DFT results

[optB88-vdW] Hf2TaSe3Te3 (P3m1), -4.5% biaxial strain in the (0001) plane, other dimensions held: energy relative to the unstrained cell = 47.49 meV/atom, mean in-plane stress, positive in tension = -6.678 GPa
[TASK] V2Se5 (P21/m): magnetic moment = 0.20 μB per atom
[PET-OMat-S (machine-learned potential)] NiAuTe (F-43m) (remark: without LO-TO splitting): highest zone-center phonon = 164 cm⁻¹
[r²SCAN] delafossite PdCoO2 (R-3m): bulk modulus = 231 GPa; vs lab value: bulk modulus = 224 GPa (delafossite, 3rd-order Birch-Murnaghan fit, high-pressure XRD)
[optB88-vdW] BaAg2TiF8 (P2/m), at 4 GPa: calculated smallest direct gap = 1.793 eV
[CAM-B3LYP+SOC] HfThBr8 (I-4m2): volume = 31.2 Å³ per atom
[HSE] Mg3Nb2 (R-3m): formation energy = 0.22 eV per atom
[HSE] RbH2I (Pmmn), on the lattice of CsH2I: calculated smallest direct gap = 5.301 eV
[GGA-PBEsol] CdSe (R3m), -1% uniaxial strain along [1-100]: energy relative to the unstrained cell = 0.375 meV/atom, uniaxial stress, positive in tension = -0.420 GPa
[r²SCAN-L] Y6InAgZn4 (I4/mmm): density of states within about 0.4 eV of the Fermi level = 0.804 states/eV per atom
[GGA-PBEsol] MgCd5S2Te4 (P3m1), at 6 GPa: volume = 27.5 Å³ per atom
[HSE] Hf3Co6Al2In (Immm): magnetic moment = 0.72 μB per atom
[HSE] thortveitite-type In2Ge2O7: volume = 13.0 Å³ per atom; vs lab value: volume = 12.54 Å³/atom (diffraction)
[GGA-PBEsol] wolframite-type GaTaO4, +2.4% biaxial strain in the (001) plane, other dimensions held: calculated smallest direct gap = 3.531 eV
[LDA] InAl5N4As2 (R3), +2.4% biaxial strain in the (0001) plane: volume = 15.9 Å³ per atom
[r²SCAN] ScTiZr6Cu4 (I4mm), +2.4% biaxial strain in the (001) plane: volume = 19.1 Å³ per atom
[MACE-MPA-0 (machine-learned potential)] TaSnSe2 (P-6m2) (remark: without LO-TO splitting): highest zone-center phonon = 252 cm⁻¹
[DD-r²SCANH] HfZrN2O (I4mm), +1% uniaxial strain along [110]: calculated band gap = 3.28 eV
[GGA-PBEsol] LaSeO3F (P21/m): volume = 19.1 Å³ per atom
[rev-vdW-DF2+SOC] SrNiMn2 (R3m) (remark: not the ground state): magnetic moment = 1.94 μB per atom
[GGA-PBEsol] LaZrPd2Sb2 (P-3m1): formation energy = -0.96 eV per atom
[HSE12] Ti2Au2CuZnAl2 (P-4m2), on the lattice of Sc2Au2CuZnAl2: density of states within about 0.2 eV of the Fermi level = 0.354 states/eV per atom
[r²SCAN] In4GaAlNP5 (Cm): density = 4.532 g/cm³, mean distance to the nearest neighbour = 2.338 Å, lattice constant a = 20.68 Å, lattice constant b = 3.954 Å, lattice constant c = 6.880 Å, β of the conventional cell = 109.2 °
[GGA-PBEsol] Ti3TaC (Pm-3m): bulk modulus = 179 GPa
[r²SCAN+D3(BJ)] Ta3NbS8 (R-3m): density of states within about 0.4 eV of the Fermi level = 0.456 states/eV per atom
[r²SCAN] Co3CuAl2 (P4mm) (remark: doubtful): formation energy = -0.20 eV per atom
[r²SCAN+D3(BJ)-ATM] SrGeSeO6 (P312): lowest optical phonon at the zone centre (negative if imaginary) = 130.6 cm⁻¹, mean electronic relative permittivity = 3.308, long-wavelength refractive index (mean over directions) = 1.819, birefringence (extraordinary less ordinary index) = -0.156
[r²SCAN+D3(BJ)] SnPtS3Te (P3m1): density = 6.511 g/cm³, mean distance to the nearest neighbour = 2.550 Å, lattice constant a = 3.727 Å, lattice constant c = 11.40 Å, mean distance from the Sn site to its 6 nearest neighbours = 2.590 Å
[HSE] SrSnSSe (P4/mmm): volume = 27.7 Å³ per atom
[r²SCAN] CaSn3O4 (P-62c): calculated band gap = 1.74 eV
[mBEEF] PdNiAuIn (P-1) (remark: doubtful: the average over energy may be far from the value at the Fermi level itself, and can even change the other way): density of states within about 0.4 eV of the Fermi level = 0.443 states/eV per atom
[r²SCAN] MgCdSi2As4 (I-4): lattice constant a = 5.913 Å, lattice constant c = 10.82 Å, density = 4.323 g/cm³, mean distance to the nearest neighbour = 2.429 Å, shortest distance from Mg to its first shell of neighbours = 2.609 Å, longest distance from Mg to its first shell of neighbours = 2.609 Å